Computed values

compound, symmetry, case, theory, remark, result, experiment
KH (potassium hydride), #225, -, LDA, -, direction-averaged optical dielectric constant 2.925; directionally averaged long-wavelength refractive index 1.710; double refraction (n_e − n_o) 0.000, "refractive index = 1.453 (at 589 nm, 298 K)"
ordered Sn0.5Ge0.5, #194, -, SevenNet-0 (machine-learned potential), -, Θ_D (elastic) 144.2 K, -
WS2, P42/mnm, -, PBE, doubtful: it includes the strain energy of another functional's geometry, enthalpy of formation -0.39 eV atom⁻¹, "WS2 (hexagonal, P63/mmc): formation enthalpy = -259.4 kJ/mol (298 K)"
ordered Mg0.5Zn0.5SiO3, #146, -, PBE, -, CBM effective mass 0.37 m_e, -
GaAs (gallium arsenide), -, -, PBE, without LO-TO splitting, highest Γ-point phonon frequency 251 1/cm, highest zone-centre phonon = 268.2 cm⁻¹ (far-infrared ellipsometry)
rock-salt HgTe, Fm-3m, -, PBE+D3(BJ), doubtful: it includes the strain energy of another functional's geometry, energy per atom referenced to the P3221 structure 25.77 meV/atom, -
ordered Ge0.5Si0.5O2, #65, "(100) in-plane biaxial strain of +2%, no out-of-plane cell relaxation", PBEsol, -, theoretical band gap 2.42 eV, -
ordered BiSbSe1.5Te0.5S, -, isolated sheet, HSE06@PBE, -, theoretical band gap 1.04 eV, -
intermetallic ZnPb3, #139, -, PBEsol, -, density of states within about 0.2 eV of the Fermi energy 0.544 states/eV per atom; average v_F 9.306 10⁵ m/s, -
ordered MnTe0.5Se0.5, #187, at a pressure of 3 GPa, CHGNet 0.3.0 (machine-learned potential), -, mean atomic volume 28.1 Å3/atom, -
TlP (thallium phosphide), -, isolated sheet, PBEsol, -, DOS(E_F) 0.431 states/eV per atom, -
Hg2STe, P-4m2, -, LDA, -, lowest optical-branch frequency at the BZ center (negative for an imaginary mode) 17.59 1/cm, -
anatase-type SnO2, I41/amd, -1.5% biaxial strain in the (100) plane, PBE, -, theoretical band gap 1.77 eV, "unstrained SnO2 (tetragonal, P42/mnm): band gap = 3.6 eV"
ZnSiO3, #72, +1.5% [100] uniaxial strain, PBEsol, -, CBM effective mass 0.46 m_e, -
CdNi2O4 (cadmium nickel oxide), #227, (110)-plane biaxial strain: -1.5%, PBEsol, -, density of states within about 0.4 eV of the Fermi energy 0.545 states/eV per atom; degree of spin polarisation around E_F 68.85 %; maximum site-projected spin moment 0.730 μB; E(ε) − E(0) 3.305 meV/atom; ⟨σ_∥⟩ (tension positive) -3.130 GPa, -
CaF2-type CoSi2, -, at a pressure of 3 GPa, PBE, without LO-TO splitting, highest Γ-point phonon frequency 341 1/cm, -
VWTaC3 (vanadium tungsten tantalum carbide), #156, -, PBE, -, mean atomic volume 10.2 Å3/atom, -
CGeSi14, P-42m, -, SCAN, doubtful: it includes the strain energy of another functional's geometry, enthalpy of formation 0.08 eV atom⁻¹, -
Ti2NbVO8 (titanium niobium vanadium oxide), #47, (100)-plane biaxial strain: +1%, PBEsol, -, theoretical band gap 0.00 eV, -
Cd4S3Se, P3m1, at 8 GPa, HSE06@PBE, -, theoretical lowest direct bandgap 1.841 eV, -
ordered Cs0.5Rb0.5BiF4, #10, "(010) in-plane biaxial strain of +1%, no out-of-plane cell relaxation", PBEsol, -, average nearest-neighbor distance 2.413 Å; shortest F nearest-neighbour distance 2.237 Å; distance from F to its farthest first-shell neighbor 2.593 Å, -
CuTaS3 (copper tantalum sulfide), #62, "(001) in-plane biaxial strain of +2%, no out-of-plane cell relaxation", PBEsol, -, hole effective mass m_h* harmonically averaged over directions 1.302 m_e; E(ε) − E(0) 6.132 meV/atom, -
Al4HfTiO10, Amm2, +2.4% biaxial strain in the (001) plane, PBEsol, -, theoretical band gap 3.07 eV, -
rutile-type ZrO2, #136, -, PBEsol, -, static dielectric constant ε_0 35.5, ZrO2 (phase not stated): static permittivity = 25